Calculated properties

Ti2WO6 (space group P21/m) was studied in r²SCAN+U, where its energy of formation equals -2.69 eV per atom.
MoBr3 (space group R-3c) was studied in r²SCAN+U+rVV10, where its calculated least direct gap equals 1.67 eV.
Experiment gives GeO2 (P42/mnm) a volume of 9.20 Å³/atom (diffraction). Within r2SCAN meta-GGA, alpha-PbO2-type GeO2 (space group Pbcn) is found to have a volume of 9.1 Å³ per atom.
Within r²SCAN+U+rVV10, Zn2CoF6 (space group P42/mnm) is found to have a density of 4.89 g/cm³ and an energy above competing phases of 1 meV/atom.
Mg3Ti2VN6 (space group C2/m) was studied in r2SCAN meta-GGA, where its bulk modulus equals 216 GPa.
In2RuO6 (space group P42/mnm) was studied in r2SCAN meta-GGA, where its density equals 6.46 g/cm³, its energy above competing phases equals 81 meV/atom, its cohesive energy equals 4.48 eV/atom and its states at Fermi level equals 0.25 per eV per atom.
Ba2BiBr (space group R-3m) was studied in r²SCAN+rVV10, where its net moment equals 0.00 μB per atom.
Within r2SCAN meta-GGA, Zn3PtO5 (space group Pmn21) is found to have a density of 7.20 g/cm³ and a cohesive energy of 3.96 eV/atom.
When CaIn2O4 (Pnma) is measured, the band gap is 3.2 eV (powder, approximate, RuO2-loaded photocatalyst). CaIn2O4 (space group Cmcm) was studied in r2SCAN meta-GGA, where its calculated band gap equals 2.36 eV.
Within HSE06 hybrid DFT, K2NiC25N(PF6)F4 (space group P1) is found to have a calculated least direct gap of 0.33 eV.
Within r²SCAN+U, Na2V2(PO4)(SO4)F3 (space group P42/m) is found to have a volume of 12.8 Å³ per atom.
Within r2SCAN meta-GGA, Ba10(PO4)6S (space group P-3) is found to have an energy of formation of -3.10 eV per atom.
Within r2SCAN meta-GGA, MnCo2B (space group Cm) is found to have a volume of 9.9 Å³ per atom.
Within r2SCAN meta-GGA, FeGaB (space group I41/amd) is found to have an energy of formation of -0.15 eV per atom.
Within r2SCAN meta-GGA, PtAu2MoO6 (space group P21/m) is found to have a density of 7.98 g/cm³, an energy above competing phases of 86 meV/atom and a cohesive energy of 4.47 eV/atom.
Y2MnFeO6 (space group P21/c) was studied in r2SCAN meta-GGA, where its largest atomic moment equals 3.83 μB, its magnetisation equals 0.41 T and its lead of parallel spins over the best other order equals -106 meV per magnetic atom.
Cr2Ge3O10 (space group Cm) was studied in HSE06 hybrid DFT, where its calculated least direct gap equals 1.43 eV.
ScAlCO (space group R-3m) was studied in r2SCAN meta-GGA, where its energy of formation equals -1.92 eV per atom.
BaWF8 (space group P42/mbc) was studied in r2SCAN meta-GGA, where its net moment equals 0.00 μB per atom.
BaOs2O6 (space group P-31m) was studied in r2SCAN meta-GGA, where its bulk modulus equals 101 GPa.
Pt4Ge5 (space group Cmc21) was studied in r2SCAN meta-GGA, where its net moment equals 0.00 μB per atom.
Nd2Tb4O8(O2) (space group C2/m) was studied in r2SCAN meta-GGA, where its density equals 8.03 g/cm³ and its energy above competing phases equals 55 meV/atom.
KTcPO5 (space group C2) was studied in HSE06 hybrid DFT, where its energy of formation equals -1.99 eV per atom.
Within r²SCAN+U, NiMoO3 (space group P-1) (remark: the magnetic order is undecided) is found to have a net moment of 0.00 μB per atom.
MnI2Cl8 (space group P42/n) was studied in r²SCAN+U+rVV10, where its energy of formation equals -0.56 eV per atom.
RbFe3V2O10 (space group R3) was studied in r²SCAN+U (remark: the magnetic order is undecided), where its net moment equals 0.00 μB per atom.
K3LaBi2Se6 (space group C2/m) was studied in HSE06 hybrid DFT, where its calculated band gap equals 2.69 eV.
Within r2SCAN meta-GGA, Zn6Fe10S21 (space group P1) is found to have a shear modulus of 21 GPa and a Young's modulus of 52 GPa.
Within r²SCAN+rVV10, Al2VTe4 (space group P-3m1) is found to have a volume of 29.9 Å³ per atom.
A (1 0 0) slab of GeS2 (space group Ibam) was studied in r2SCAN meta-GGA, where its surface energy equals 0.04 J/m².
The (01-18) surface of Rb2BaTe2O8 (space group R-3m) was studied in r2SCAN meta-GGA, where its surface energy equals 0.31 J/m².
Within r2SCAN meta-GGA, Nb8C (space group Pmn21) is found to have a density of 8.32 g/cm³, an energy above competing phases of 29 meV/atom, a cohesive energy of 6.73 eV/atom and a states at Fermi level of 1.10 per eV per atom.